First-principles data

formula; space group; functional; result; lab value
BeH2B2O5; P1; r²SCAN0; mean atomic volume 6.5 A^3/atom; -
Y3Cu3Sb4; I-43d; DFT-r2SCAN; magnetic moment 0.00 μB/atom; -
Ga2ZrI6; R-3; r²SCAN+rVV10; "density ρ 4.84 g cm⁻³; formation energy ΔEcp relative to the most competing phases 12 meV atom⁻¹; atomisation energy per atom 3.03 eV atom⁻¹"; -
zircon-type YPO4; -; DFT-r2SCAN; mean atomic volume 12.0 A^3/atom; volume 11.87 Å³/atom (diffraction)